Ca2MnTiO6 (P21/c)
functional: r2SCAN+U
formation energy from the elements: -3.01 eV per atom

half-Heusler MgAuSn
functional: r²SCAN
volume per atom: 22.2 Å^3/atom
experiment: volume 21.95 Å³/atom (diffraction)

K2CoV2O7 (P-421m, #113)
functional: derived from displacements and Berry phases for the dielectric response (r2SCAN+U)
average frequency ω_avg of the polar lattice vibrations: 145 cm⁻¹

Zr4Ir (I4/m, #87), (231) surface plane
functional: r²SCAN
surface energy σ: 1.76 J m⁻²

Er3Ni6Sn5 (Immm, #71), (031) surface plane, non-spin-polarized
functional: r²SCAN
surface energy σ: 1.17 J m⁻²

Mn3C (Pnma, #62)
functional: r²SCAN
volume per atom: 10.7 Å^3/atom

BaCdSbH (P4/nmm)
functional: r2SCAN+rVV10
shear modulus: 22 GPa
Young's modulus: 55 GPa

LaPtCuSn2 (P21/m)
functional: r2SCAN with the coupling to phonons
Sommerfeld constant γ from r2SCAN: 7.01 mJ/(mol K²)

Sr4SeS3 (C2/m, #12)
functional: Boltzmann equation in r2SCAN+rVV10
coherence fraction κ_C/(κ_P + κ_C) at 300 K from r2SCAN BTE calculations: 1.99 %
lattice thermal conductivity anisotropy ratio κ_max/κ_min at 300 K (BTE, r2SCAN): 1.20
κ_lat along the lowest-conductivity axis (T = 300 K, BTE, r²SCAN): 6.73 W/m-K
average frequency-normalised phonon linewidth at 300 K (Boltzmann transport, r2SCAN): 1.01 %
mean κ_lat at T = 300 K obtained by solving the phonon Boltzmann equation with r2SCAN force constants: 7.46 W/m-K

hexagonal perovskite Ba3MgSb2O9
functional: HSE06, with r2SCAN's spin-orbit correction
computed bandgap of the photodiode absorber: 4.83 eV

Fe5Ga2Si (P4/mmm), (111) surface
functional: r²SCAN
surface energy σ: 1.64 J m⁻²

Cu3(OH)2F4 (P21/c, #14)
functional: r2SCAN, with a whole hole
cross-section σ at the first oxygen K-edge NEXAFS peak with a full 1s hole: 0.464 Mb
energy of the first absorption maximum at the oxygen K edge in the full-core-hole (FCH) approximation: 531.14 eV
energy of the first inflection in the oxygen K-edge XANES in the full core-hole (FCH) approximation: 530.7 eV
energy of the strongest O K-edge peak (full core hole): 537.8 eV

zircon-type ThGeO4
functional: r2SCAN's bands fitted to HSE06's (with spin-orbit coupling)
energy gap E_g of the band structure used, at the HSE06+SOC level: 5.73 eV

Ga5As3S3 (Pmm2, #25), (010) surface plane
functional: r2SCAN+rVV10
surface energy σ: 0.84 J m⁻²

BaTi2O5 (C2, #5), temperature: 100
functional: r²SCAN
lattice thermal conductivity along [001] at 100 K obtained by solving the BTE with r2SCAN force constants: 8.15 W/m-K

Sc6CoSb2 (P-62m, #189), (10-10) surface plane
functional: r²SCAN
surface energy σ: 1.06 J m⁻²

LaSeI (Pmmn, #59), wavelength: 193, thickness: 2000, diameter: 50, bias: 3, gap: HSE06, bands: hse06
functional: AMSET (on HSE06's bands)
electron mobility in the photodiode: 2.7 cm²/Vs
μ_p in the photodiode: 15.0 cm²/Vs

SnPN3 (P21), (10-2) surface
functional: r²SCAN
remark: may be polar
surface energy σ: 1.21 J m⁻²

ZrSiPo (P4/nmm, #129)
functional: r²SCAN
net spin moment: 0.00 Bohr magnetons per atom

Ca7SiN6 (Pbcn), (111) surface
functional: r²SCAN
surface energy σ: 1.20 J m⁻²

SrMg2Sb2 (P-3m1), temperature: 300
functional: PBEsol
lattice thermal conductivity along the most conductive direction at 300 K from the Boltzmann transport equation with PBEsol: 6.49 W/m-K
average κ_L at 300 K without isotope scattering (PBEsol, phonon BTE): 6.53 W/m-K
PBEsol-BTE ratio of four-phonon to total scattering for heat-transporting modes at T = 300 K: 12.6 %
mean free path at which the normalised cumulative κ_ph reaches 0.5 at 300 K in PBEsol BTE calculations: 34.4 nm
phonon thermal conductivity in the a direction at 300 K from the BTE with PBEsol force constants: 6.49 W/m-K
κ_ph,b (300 K, PBEsol BTE): 6.49 W/m-K

Ca3AlSb3 (Pnma, #62)
functional: r²SCAN
volume per atom: 29.7 Å^3/atom

NaNbO3 (Pnma, #62)
functional: Meep, on r2SCAN with the gap of HSE06
flat-lens zone efficiency η under 532 nm illumination: 48.9 %

CdAsP (I212121, #24)
functional: r²SCAN
formation energy from the elements: -0.15 eV per atom

Ca4Mg3H14 (P-62m, #189)
functional: r2SCAN+rVV10
ρ_calc: 1.81 g/cm^3
energy relative to competing phases: 2 meV/atom
cohesive energy of the solid: 2.76 eV per atom

orthorhombic CaHfO3 (Pnma, #62)
functional: r2SCAN with the gap of HSE06, with independent particles
extinction coefficient κ of the film at a wavelength of 365 nm: 0.00
thin-film refractive index (n) at λ = 365 nm: 2.04

CaRhAl (Pnma, #62), (101) surface plane
functional: r²SCAN
work function: 2.84 eV

Ti2VPd (P4/mmm, #123)
functional: G₀W₀@r2SCAN
G0W0 quasiparticle lifetime of electrons 2 eV above the Fermi level: 4.1 fs
G0W0 electron inelastic mean free path at 2 eV: 0.7 nm
G0W0 electron inelastic mean free path at 5 eV: 0.5 nm
inelastic lifetime τ of 2 eV holes in the G0W0 approximation: 3.1 fs
inelastic mean free path (IMFP) of 2 eV holes from G₀W₀: 0.7 nm

zinc blende BeS
functional: r²SCAN
BTE-calculated LTC along the a axis at 300 K using r2SCAN: 150.09 W/m-K
r2SCAN lattice thermal conductivity κ_L in the b direction at 300 K from the phonon Boltzmann equation: 150.09 W/m-K
lattice thermal conductivity along [001] at 300 K obtained by solving the BTE with r2SCAN force constants: 150.09 W/m-K
thermal-conductivity-weighted median phonon mean free path at 300 K from r2SCAN BTE calculations: 154.1 nm
isotopically pure average lattice thermal conductivity at 300 K (r2SCAN, BTE): 162.73 W/m-K
four-phonon (4ph) share of scattering among the phonons responsible for heat transport at 300 K from the Peierls–Boltzmann equation in r2SCAN: 5.0 %

inverse Heusler Fe2CoSi, j: 0.5, double counting: fixed, bands: r2scan, kelvin: 600
functional: r2SCAN+DMFT at 600 K with J = 0.5 eV and a fixed double counting
relative resistivity variation (assumed scattering rate 1/τ → 0.1/τ): 11 %
κ_e(600 K) from paramagnetic DMFT: 10.3 W/m-K

α-CsCl (Pm-3m, #221)
functional: PBE0
remark: without LO-TO splitting
highest Γ-point phonon frequency: 81 cm⁻¹
experiment: CsCl (Pm-3m): highest zone-centre phonon 101 cm⁻¹ (film, far-infrared transmission)

Na3BeAlSi2O8 (P21212, #18), (111) surface plane
functional: r²SCAN
remark: may be polar
surface energy σ: 1.13 J m⁻²